{"compound": "YMoN3 (100) surface", "space_group": "Ama2", "system": "film thickness 3.7 Å", "method": "PET-OMAD-S (machine-learned potential)", "surface energy [J/m^2]": 1.09}
{"compound": "Ru2Ir2CuAl3", "space_group": "R-3m", "system": "(11-20) surface, 8.4 Å film", "method": "DFT (PBEsol)", "surface energy [J/m^2]": 2.49}
{"compound": "Hf6Si2P (10-10) surface", "space_group": "P-62m", "system": "film thickness 12.4 Å", "method": "HSE06 hybrid DFT", "work function φ [eV]": 3.91}
{"compound": "Cs2AgAuTe2 (11-20) surface", "space_group": "P-6m2", "system": "film thickness 4.7 Å", "method": "DFT (PBEsol)", "electron affinity (EA) [eV]": 1.90}
{"compound": "RbNiBr3 (10-10) surface", "space_group": "P6_3/mmc", "system": "film thickness 6.3 Å", "method": "WC", "remark": "not the ground state", "magnetization M [μ_B/atom]": 0.40}
{"compound": "W3Si4", "space_group": "I4/mmm", "method": "DFT (PBEsol)", "N(E) within ~0.2 eV of EF [states/eV per atom]": 0.166, "GH [GPa]": 189.4, "Hill-averaged Young's modulus [GPa]": 452.0, "second-order elastic constant C11 [GPa]": 412.1, "second-order elastic constant C12 [GPa]": 163.8, "second-order elastic constant C13 [GPa]": 140.6}
{"compound": "A15 Nb3Ga", "space_group": "Pm-3n", "method": "rSCAN", "V/N [A^3/atom]": 17.1, "lab value": "volume = 17.21 Å³/atom (diffraction)"}
{"compound": "LaRhPdGa2", "space_group": "I-4m2", "system": "Zn substituting for Ga, 1 in 10", "method": "DFT (PBEsol)", "N(E) within ~0.4 eV of EF [states/eV per atom]": 0.593}